First-principles data

| Crystal | Space group | System | Functional | Remark | Result | experiment |
|---|---|---|---|---|---|---|
| Ac1 Ge1 In1 | Cmcm | (010) facet | r²SCAN | - | surface energy 0.7 J/m² | - |
| Ba4 Hf1 Mn3 O32 P8 | C2/m | (11-1) facet | r²SCAN+U | - | surface energy 0.7 J/m² | - |
| HfAlSi | Cmcm | (010) surface | r²SCAN | - | work function 4.1 eV | - |
| Ca3 Gd10 S24 Zr3 | P2/m | - | HSE | - | computed band gap 0.9 eV | - |
| O12 P3 Ti1 V1 | R-3 | - | r²SCAN+U+rVV10 | - | volume 13 Å³ per atom | - |
| La4PdO7 | C2/m | - | HSE | - | net moment 0.0 μB per atom | - |
| Cu1 O4 Tc1 | Pbcn | - | r²SCAN+U+rVV10 | - | net moment 0.0 μB per atom | - |
| Ni1 O7 P2 Sr1 | P2_1/c | (100) facet | r²SCAN+U | - | adsorption energy of H2O on a metal or metalloid ion -0.98 eV; adsorption energy of CO on a metal or metalloid ion -0.54 eV; adsorption energy of CO on a metal or metalloid ion less that of H2O 0.44 eV | - |
| Ge1 Li2 S1 Se2 | Cmc2_1 | (100) facet, against: water | r²SCAN+rVV10 | - | semilocal ionisation energy 5.84 eV; semilocal electron affinity 3.67 eV | - |
| Cu1 Hf1 K1 Se3 | Pnma | (210) facet | r²SCAN | - | surface energy 0.4 J/m² | - |
| KI | Pm-3m | - | G0W0@r²SCAN | - | computed band gap by G0W0 5.74 eV | KI (Fm-3m): band gap 6.3 eV (direct) |
| Al7 Co1 O12 | R-3 | - | r²SCAN | - | bulk modulus 258 GPa | - |
| B16 Rh1 V15 | Pmm2 | dilute Rh solute | r²SCAN | - | heat of solution of the dopant 0.73 eV; heat of solution of the dopant at saturation 0.97 eV; change of volume by one atom of the dopant 1.7 Å³; binding energy of the dopant with a vacancy 0.99 eV | - |
| NdGaO3 | Pnma | - | the free ion's multiplets | - | free f ion's effective moment at 300 K 3.7 μB | - |
| Ag1 O3 Pt1 | Cmmm | - | r²SCAN | - | largest atomic moment 0.19 μB; magnetisation 0.00 T; size of the spin polarisation at Fermi level 0.00 %; lead of parallel spins over the best other order -8 meV per magnetic atom | - |
| perovskite gadolinium nickelate | Pnma | - | r²SCAN | the magnetic order is undecided | largest atomic moment 6.86 μB; magnetisation 1.74 T; size of the spin polarisation at Fermi level 100 %; lead of parallel spins over the best other order 1 meV per magnetic atom | saturation moment per atom 1.5 μB (powder, in a saturating field, 2 K, magnetization to 14 T) |
| K1 La1 O16 Zr7 | R3 | - | r²SCAN | - | volume 13 Å³ per atom | - |
| molybdenite (molybdenum disulfide) | P6_3/mmc | - | HSE | - | computed least direct gap 2.08 eV; computed band gap with spin-orbit coupling 1.45 eV | - |
| BaRh8Ga6Bi2 | Immm | - | r²SCAN | - | elongation of the equilibrium shape 1; flatness of the equilibrium shape 3.8; share of the equilibrium shape on its main form of face 65 %; mean surface energy of the equilibrium shape 0.62 J/m²; formation energy of a 5 nm particle -0.548 eV per atom; sphericity of the equilibrium shape 0.69 | - |
| Ga2 N2 V3 | P-6m2 | (20-21) facet | r²SCAN | - | surface energy 1.4 J/m² | - |
| TaSbO4 | Pna21 | - | HSE | - | computed band gap 4.2 eV | band gap 3.7 eV (powder, diffuse reflectance) |
| Ca1 La3 N1 | Pm-3m | - | r²SCAN+rVV10 | - | density 5.34 g/cm³; energy above competing phases 98 meV/atom; cohesive energy 4.49 eV/atom; states at Fermi level 1.13 per eV per atom | - |
| MgCl2·2H2O | C2/m | - | G0W0@r²SCAN | - | least direct gap by G0W0 from r2SCAN 8.96 eV; excess of the least direct gap over the band gap by G0W0 from r2SCAN 0.00 eV | - |
| Lu1 O6 Ti8 | P2/m | - | r²SCAN | - | bulk modulus 174 GPa | - |